When Fe₂Pt₃Si (C2/m) is calculated with r2SCAN, the volume is 14.0 Å³ per atom. When Cu₇O₃(AsO₄)F₅ (Fdd2) is calculated with r2SCAN, the volume is 10.9 Å³ per atom. When Y₂MgO₄ (P2₁/m) is calculated with r2SCAN, the volume is 12.5 Å³ per atom. When Zn2SiO4 (R-3) is measured, the volume is 12.46 Å³/atom (diffraction). We ran HSE06 on Zn2SiO4-III (Pnma) and found that its volume is 12.6 Å³ per atom. In the lab, CuSiO3 (R-3) shows a volume of 15.50 Å³/atom (diffraction). When black dioptase (copper metasilicate) (R3̄) is calculated with r²SCAN+U+rVV10, the volume is 15.5 Å³ per atom. When Cu₃SnO₅ (P1) is calculated with HSE06+D3, the volume is 10.5 Å³ per atom. When WB₂O₅ (P2₁/c) is calculated with r²SCAN+U, the volume is 8.5 Å³ per atom. We ran r²SCAN+rVV10 on Ge2SeS (P21/m) and found that its volume is 22.1 Å³ per atom. We ran r²SCAN+U+rVV10 on Cu₃Si₄CO₁₂F₂ (P1̄) and found that its volume is 12.1 Å³ per atom. In experiments on Ce2O3 (P321), the volume is 15.80 Å³/atom (diffraction). We ran r²SCAN+U on Ce2O3 (P-3m1) and found that its volume is 15.9 Å³ per atom. We ran r2SCAN on BaY₂TiO₆ (Pnma) and found that its volume is 14.9 Å³ per atom. We ran r2SCAN on Mg₃Ga₂N₄ (C2/m) and found that its volume is 11.2 Å³ per atom. We ran r²SCAN+rVV10 on Sb₃Te₇ (C2) and found that its volume is 32.9 Å³ per atom. We ran r²SCAN+rVV10 on ScInTe2 (R-3m) and found that its volume is 30.1 Å³ per atom. We ran r2SCAN on ZrTiVMn3 (P4mm) and found that its volume is 15.9 Å³ per atom. We ran r2SCAN on Lu₂ZnO₄ (Pmc2₁) and found that its volume is 13.4 Å³ per atom.